First-principles data

formula; space group; system; experiment; method; remark; result
ZnIrBa₂O₆; No. 225; -1% biaxial strain in the (001) plane; -; DFT-HSE06; not the ground state; volume 13.1 A^3/atom
CuAgSb; No. 129; -; -; optB88-vdW; -; volume 19.3 A^3/atom
Pd₂YLa; No. 123; on the lattice of LaYAg2; -; HISS+SOC; -; "DOS near EF (about ±0.2 eV) 0.639 states/eV per atom; mean carrier speed at the Fermi energy 5.787 10⁵ m/s"
GaPbCsCl₆; No. 149; -; -; DFT-PBEsol; -; heat of formation -1.38 eV per atom
ScZnSe₂; No. 166; on the lattice of MgScSe2; -; DFT-r2SCAN; -; "softest optical mode frequency at q = 0 (negative if unstable) 73.39 1/cm; phonon resistivity ρph perpendicular to c at T = 300 K 74.94 micro-ohm cm; phonon-limited resistivity along the c axis at 300 K 60.03 micro-ohm cm; λ 0.429; conduction-electron mean free path at 300 K 3.754 nm"
Nb₂ZrC; No. 65; -; -; RPA@r2SCAN; -; heat of formation -0.43 eV per atom
AlGa₃Ir₄; No. 123; -; -; DFT-PBEsol; -; volume 13.7 A^3/atom
Ti₃Si; No. 223; on the lattice of V3Si; -; DFT-HSE06; -; DOS near EF (about ±0.2 eV) 0.855 states/eV per atom
Cu2InAlSe4; I-4; -; -; DFT-PBEsol; -; volume 22.6 A^3/atom
SnFeMn₂; No. 216; -; -; TM; -; heat of formation 0.07 eV per atom
Sn₄AuCuMg₂Ba₄; No. 44; -; -; PET-OMat-S (machine-learned potential); -; softest optical mode frequency at q = 0 (negative if unstable) 44.04 1/cm
Ga₂AgLiTe₄; No. 82; -; -; DFT-PBEsol; -; calculated bandgap 1.03 eV
SnGaZn₅; No. 123; -; -; DFT-HSE06; -; calculated bandgap 0.00 eV
B2 CoGa; Pm-3m; -; volume 11.98 Å³/atom (diffraction); DFT-r2SCAN; -; volume 11.5 A^3/atom
In₄Au₂Ni; No. 166; -; -; DFT-r2SCAN; -; softest optical mode frequency at q = 0 (negative if unstable) 54.93 1/cm
In₄BP₂As₃; No. 160; -; -; DFT-PBEsol; without LO-TO splitting; highest-frequency Γ mode without LO–TO splitting 608 1/cm
MgPb2SnTe4; C2/m; at 3 GPa; -; MACE-MPA-0 (machine-learned potential); -; softest optical mode frequency at q = 0 (negative if unstable) 44.18 1/cm
MoMg₄TeO₁₀; No. 38; -; -; rSCAN; -; electron effective mass m* 3.15 m_e
GaAg₃; No. 221; -; -; DFT-r2SCAN; without LO-TO splitting; highest-frequency Γ mode without LO–TO splitting 159 1/cm
GaAl₂Ag₃S₆; No. 157; -; -; DFT-HSE06; -; heat of formation -0.72 eV per atom
Ag₂Ge₄Sb₅As; No. 8; -; -; DFT-PBEsol; -; heat of formation 0.13 eV per atom
La6Cu3Ni; Amm2; -; -; PET-OMAD-S (machine-learned potential); -; softest optical mode frequency at q = 0 (negative if unstable) -37.69 1/cm
Au₂IrAg₃; No. 123; -; -; DFT-PBEsol; -; volume 16.2 A^3/atom
TaO₂F; No. 74; -; -; DFT-HSE06; -; "a-axis length 5.613 angstrom; unit-cell edge length b 7.647 angstrom; cell length c 5.641 angstrom; ρ 6.362 g cm⁻³; ⟨dNN⟩ 1.945 angstrom"